Computed values

Crystal  Symmetry  Case  Theory  Remark  Result  experiment
RePt3S8  C2/m  -  SevenNet-0 (machine-learned potential)  doubtful: it includes the strain energy of another functional's geometry  ΔEf -0.3 eV atom⁻¹  -
Y2Ir2Co  Immm  at 10 GPa  PBEsol  -  average DOS within approximately ±0.2 eV of the Fermi level 1.010 states/eV per atom; spin polarization around the Fermi energy -44.69 %; maximum local spin moment 0.941 Bohr magnetons; magnetocrystalline anisotropy energy (positive for an easy axis) 0.264 meV atom⁻¹; uniaxial magnetocrystalline anisotropy constant Ku (positive for easy axis) 2.397 MJ/m³; orbital moment m_orb of the most strongly magnetic element 0.098 Bohr magnetons  -
monoclinic ScLaSe3  #11  -  MGGAC  -  average electron effective mass 0.84 m₀  -
cubic TiAg2Al  #225  -  PBEsol  -  atomic volume 16 A^3/atom  -
monoclinic SbCl5  #14  external pressure of 3 GPa  HISS  -  computed bandgap 3.5 eV  -
USbTe  P4/nmm  -  LDA (VWN)  -  average DOS within approximately ±0.2 eV of the Fermi level 2.800 states/eV per atom; spin polarization around the Fermi energy 89.84 %; maximum local spin moment 2.236 Bohr magnetons  ordered moment = 1.93 μB (tetragonal P4/nmm, single crystal, for U, magnetization)
monoclinic Cu2HfSSe2  #12  -  HSE06  -  atomic volume 20 A^3/atom  -
rhombohedral HfZr2Co9  #166  -  r²SCAN  -  atomic volume 13 A^3/atom  -
trigonal RuCoPbO6  #149  -1.5% uniaxial strain parallel to [0001]  r²SCAN  -  cell parameter a 5.053 angstrom; unit-cell edge length c 4.825 angstrom; ρ_calc 7.209 g cm⁻³; mean nearest-neighbour (NN) spacing 1.926 angstrom; minimum distance from Ru to its nearest neighbors 1.912 angstrom; longest Ru–neighbour distance in the first coordination sphere 1.912 angstrom  -
monoclinic TiMnO4  #14  -  optB88-vdW  -  computed minimum direct band gap 0.727 eV  -
cubic ordered Zr3Hg0.5Zn0.5  #200  -  r²SCAN  -  atomic volume 21 A^3/atom  -
triclinic Na3BrI2  #1  P1 configuration, 50% heteroatomic pairs  r²SCAN  doubtful: it includes the strain energy of another functional's geometry  ΔE relative to the Imm2 configuration 1.970 meV atom⁻¹  -
Cr3Si-type Nb3Si  -  -  LDA  -  average DOS within approximately ±0.2 eV of the Fermi level 1.369 states/eV per atom  -
trigonal ordered Hg0.25Zn0.75S  #156  (0001) in-plane biaxial strain of -1%  PBEsol  -  atomic volume 20 A^3/atom  -
ScGeBiTe4  -  free-standing 2D crystal, under an in-plane biaxial strain of +1.5%  vdW-DF2  doubtful  ionization potential 6.2 eV  -
tetragonal RhNi3Al4  #123  -  HSE06  -  elastic stiffness constant C33 240.7 GPa; elastic stiffness constant C44 119.8 GPa; ν (Hill average) 0.333  -
orthorhombic Cu2GeSTe2  #44  strained +2.25% in shear between [100] and [010]  HSE06  -  computed bandgap 0.0 eV  -
orthorhombic Ti15Al6Bi2As  #69  -  rev-vdW-DF2  -  average DOS within approximately ±0.4 eV of the Fermi level 0.944 states/eV per atom  -
rhombohedral LaCuO3  #167  +1% biaxial strain in (0001), no Poisson relaxation  r²SCAN  -  mean nearest-neighbour (NN) spacing 2.067 angstrom; minimum distance from La to its nearest neighbors 2.475 angstrom; longest La–neighbour distance in the first coordination sphere 2.734 angstrom  -
orthorhombic InGa3N2As2  #35  -  HSE06  -  computed bandgap 0.0 eV  -
tetragonal Y2Ag5Si2  #123  -  PBEsol  -  atomic volume 19 A^3/atom  -
tetragonal TaPd2Au  #139  -  EAM (force field)  doubtful: it relaxed to a cell whose proportions differ from the given one's by over 8%  atomic volume 16 A^3/atom  -
orthorhombic Sr2Cu2SiGe5  #38  -  BLYP  -  average DOS within approximately ±0.2 eV of the Fermi level 0.226 states/eV per atom  -
tetragonal YFeCd5  #123  lattice parameters set to YFeIn5 values  r²SCAN  -  magnetic moment per atom 0.0 μ_B/atom  -